In experiments on ScPd2Ga (Fm-3m), the volume is 15.97 Å³/atom (diffraction). Within optB88-vdW, ScPd2Ga [P4/mmm] is found to have a volume of 16 Å³/atom.

rhombohedral HgMg3S2Te2 [R3m, no. 160] was studied in PBEsol, where its formation energy equals -0.9 eV/atom.

rhombohedral intermetallic Sc4Zn3Ga [R-3m, no. 166] was studied in LDA (remark: doubtful: it includes the strain energy of another functional's geometry), where its formation energy equals -0.5 eV/atom.

Within GLLB-SC, trigonal BaMgSbH [P3m1, no. 156] is found to have a mean electron effective mass of 0.35 m_e.

tetragonal intermetallic HfZr2Zn3 [P4/mmm, no. 123] was studied in LDA, where its formation energy equals -0.3 eV/atom.

monoclinic VAsP [C2/m, no. 12] was studied in PET-OMAD-S (machine-learned potential), where its shear modulus (Hill average) equals 88.69 GPa, its Young's modulus (Hill average) equals 219.3 GPa, its Poisson's ratio (Hill average) equals 0.237, its longitudinal speed of sound in a polycrystal equals 6.568 km/s, its transverse speed of sound in a polycrystal equals 3.858 km/s and its elastic Debye temperature equals 521.3 K.

rhombohedral cadmium indium aluminum oxide (Cd2In3AlO8) [R-3m, no. 166] was studied in PBEsol, where its mean electron effective mass equals 0.19 m_e.

Within r2SCAN, rhombohedral Al5P2As2Bi [R3m, no. 160] (remark: without LO-TO splitting) is found to have a highest zone-center phonon frequency of 441 cm-1.

tetragonal lithium hafnium sulfide (Li4HfS4) [I-42m, no. 121] was studied in PBEsol, where its hole mass (harmonic mean over directions) equals 1.520 m_e, its shear modulus (Hill average) equals 13.41 GPa, its Young's modulus (Hill average) equals 34.45 GPa, its elastic constant C11 equals 60.21 GPa and its elastic constant C12 equals 14.58 GPa.

FeNi5 [P-62m] was studied in MEAM (force field), where its lowest optical phonon at the zone centre (negative if imaginary) equals 152.6 cm⁻¹.

Within PET-OMAD-S (machine-learned potential), YNi2Si2 [I4/mmm] is found to have a lowest optical phonon at the zone centre (negative if imaginary) of 129.9 cm⁻¹.

Within SG4, monoclinic intermetallic La2Zn3Al [Cm, no. 8] is found to have a formation energy of -0.4 eV/atom.